We ran PET-MAD-S 1.6 (machine-learned potential) on trigonal Mg2SrN2 (space group P-3m1) (uniaxial strain ε = +0.8% along [11-20]) and found that its orientation-averaged phonon thermal conductivity at 300 K is 9.767 W m⁻¹ K⁻¹, its 300 K lattice thermal conductivity (LTC) transverse to the c axis is 10.69 W m⁻¹ K⁻¹, its κ_L along the c axis at 300 K is 7.931 W m⁻¹ K⁻¹ and its average lattice thermal conductivity of the isotopically pure crystal at 300 K is 9.907 W m⁻¹ K⁻¹.
Experiment gives unstrained BN (cubic, F-43m) a thermal conductivity of 740 W/(m K) (296 K). We ran PET-OMat-S (machine-learned potential) on zincblende BN (uniaxial strain ε = +1.2% along [110]) and found that its orientation-averaged phonon thermal conductivity at 300 K is 722.0 W m⁻¹ K⁻¹ and its average lattice thermal conductivity of the isotopically pure crystal at 300 K is 1501 W m⁻¹ K⁻¹.
We ran PET-MAD-S 1.6+D3(BJ) (machine-learned potential) on cubic ZnLiP (space group F-43m) and found that its orientation-averaged phonon thermal conductivity at 300 K is 12.09 W m⁻¹ K⁻¹ and its average lattice thermal conductivity of the isotopically pure crystal at 300 K is 12.50 W m⁻¹ K⁻¹.
We ran PET-OMAD-S (machine-learned potential) on trigonal GaBPSb (space group P3m1) ((0001)-plane biaxial strain: +2%) and found that its orientation-averaged phonon thermal conductivity at 300 K is 51.65 W m⁻¹ K⁻¹, its 300 K lattice thermal conductivity (LTC) transverse to the c axis is 56.98 W m⁻¹ K⁻¹, its κ_L along the c axis at 300 K is 40.99 W m⁻¹ K⁻¹ and its average lattice thermal conductivity of the isotopically pure crystal at 300 K is 54.46 W m⁻¹ K⁻¹.
We ran PET-MAD-S 1.6+D3(BJ) (machine-learned potential) on NaLi2Sb (space group Fm-3m) (at 7.5 GPa) and found that its orientation-averaged phonon thermal conductivity at 300 K is 13.24 W m⁻¹ K⁻¹ and its average lattice thermal conductivity of the isotopically pure crystal at 300 K is 14.33 W m⁻¹ K⁻¹.
We ran GGA-PBEsol on cubic BeTe (space group F-43m) (P = 1 GPa) and found that its orientation-averaged phonon thermal conductivity at 300 K is 91.27 W m⁻¹ K⁻¹ and its average lattice thermal conductivity of the isotopically pure crystal at 300 K is 185.5 W m⁻¹ K⁻¹.
Measurements on ZnO (P63mc) find a thermal conductivity of 60 W/(m K) (300 K). We ran PET-OMat-S (machine-learned potential) on B3 ZnO and found that its orientation-averaged phonon thermal conductivity at 300 K is 55.08 W m⁻¹ K⁻¹ and its average lattice thermal conductivity of the isotopically pure crystal at 300 K is 60.84 W m⁻¹ K⁻¹.
We ran GGA-PBEsol on tetragonal ZrHfSi2O8 (space group I-4m2) and found that its orientation-averaged phonon thermal conductivity at 300 K is 16.54 W m⁻¹ K⁻¹, its 300 K lattice thermal conductivity (LTC) transverse to the c axis is 16.06 W m⁻¹ K⁻¹, its κ_L along the c axis at 300 K is 17.50 W m⁻¹ K⁻¹ and its average lattice thermal conductivity of the isotopically pure crystal at 300 K is 16.68 W m⁻¹ K⁻¹.
When cubic SnPdZr (space group F-43m) is calculated with PET-MAD-S 1.6+D3(BJ) (machine-learned potential), the orientation-averaged phonon thermal conductivity at 300 K is 17.58 W m⁻¹ K⁻¹ and the average lattice thermal conductivity of the isotopically pure crystal at 300 K is 18.72 W m⁻¹ K⁻¹.
When trigonal Al2GaN3 (space group P3m1) is calculated with PET-OMAD-S (machine-learned potential), the orientation-averaged phonon thermal conductivity at 300 K is 129.6 W m⁻¹ K⁻¹, the 300 K lattice thermal conductivity (LTC) transverse to the c axis is 152.8 W m⁻¹ K⁻¹, the κ_L along the c axis at 300 K is 83.25 W m⁻¹ K⁻¹ and the average lattice thermal conductivity of the isotopically pure crystal at 300 K is 136.5 W m⁻¹ K⁻¹.
Experimentally, AlN (P63mc) has a thermal conductivity of 260 W/(m K) (substrate ceramic), a thermal conductivity of 260 W/(m K) (ceramic, >99.8% purity) and a thermal conductivity of 285 W/(m K) (300 K). When wurtzite AlN (space group P63mc) is calculated with PET-OMat-S (machine-learned potential), the orientation-averaged phonon thermal conductivity at 300 K is 272.9 W m⁻¹ K⁻¹, the 300 K lattice thermal conductivity (LTC) transverse to the c axis is 281.5 W m⁻¹ K⁻¹, the κ_L along the c axis at 300 K is 255.8 W m⁻¹ K⁻¹ and the average lattice thermal conductivity of the isotopically pure crystal at 300 K is 273.3 W m⁻¹ K⁻¹.
We ran PET-OMAD-S (machine-learned potential) on tetragonal Ga2InP3 (space group I-4m2) and found that its orientation-averaged phonon thermal conductivity at 300 K is 42.00 W m⁻¹ K⁻¹, its 300 K lattice thermal conductivity (LTC) transverse to the c axis is 47.28 W m⁻¹ K⁻¹ and its average lattice thermal conductivity of the isotopically pure crystal at 300 K is 43.58 W m⁻¹ K⁻¹.